Compound & Symmetry & System & Method & Remark & Result & expt. \\
\hline
Sc$_{2}$Te & I4/mmm & (001)-plane biaxial strain: +3% & r2SCAN+SOC & - & volume per atom 23 A^3/atom & - \\
NiCoS2 & P-4m2 & - & r2SCAN+rVV10 & - & density of states N(E) averaged over approximately E$_{F}$ ± 0.4 eV 0.669 states/eV per atom; maximum site-projected spin moment 1.861 Bohr magnetons & - \\
NiGe & P4/nmm & - & r2SCAN meta-GGA & - & a-axis lattice constant 3.302 Å; c 4.761 Å; D$_{calc}$ 8.401 g/cm³; average distance from each atom to its closest neighbor 2.338 Å & - \\
CoCuSn2 & P-3m1 & - & GGA-PBEsol & - & θ$_{D}$ from elastic constants 302.5 K & - \\
Bi5SbWO12 & P1 & +1.5% biaxial strain in the (010) plane & r2SCAN meta-GGA & - & a-axis lattice constant 6.851 Å; unit cell dimension b 6.726 Å; c 6.983 Å; D$_{calc}$ 8.516 g/cm³; average distance from each atom to its closest neighbor 2.033 Å; distance from bismuth to the closest atom in its first coordination shell 2.117 Å & - \\
RbCa3ZnPAs2 & Pmm2 & - & mBEEF & - & hole effective mass (harmonic mean over directions) 0.865 m_e & - \\
AlAsO$_{4}$ & I-4 & (001)-plane biaxial strain: +1% & r2SCAN meta-GGA & - & calculated E$_{g}$ 5.2 eV & - \\
SrBi$_{2}$O$_{4}$ & C2/m & - & r2SCAN+D3(BJ) & - & a-axis lattice constant 19.27 Å; unit cell dimension b 4.328 Å; c 6.037 Å; D$_{calc}$ 7.530 g/cm³; average distance from each atom to its closest neighbor 2.126 Å; cell angle beta (conventional cell) 93.92 deg & a = 19.301, b = 4.356, c = 6.105 Å (X-ray powder diffraction, on the paper's own axes), density = 7.392 g/cm³ (from XRD lattice parameters) \\
KAg3SnSe4 & P-43m & - & r2SCAN meta-GGA & - & formation enthalpy -0.4 eV/atom & - \\
Nb$_{5}$Mo$_{3}$ & P4/mmm & P = 6 GPa & WC & - & volume per atom 16 A^3/atom & - \\
LiBC$_{4}$P$_{4}$ & P-43m & - & AK13 & doubtful & hole effective mass (harmonic mean over directions) 4.876 m_e & - \\
Mg2SiO4 & Fd-3m & - & r2SCAN meta-GGA & - & a-axis lattice constant 8.062 Å; D$_{calc}$ 3.567 g/cm³; average distance from each atom to its closest neighbor 1.778 Å; distance from magnesium to the closest atom in its first coordination shell 2.063 Å; longest Mg–X distance (X = first-shell neighbor) 2.063 Å & a = 8.076 Å (γ (spinel), 300 K, X-ray diffraction), density = 3.549 g/cm³ (γ, 298 K) \\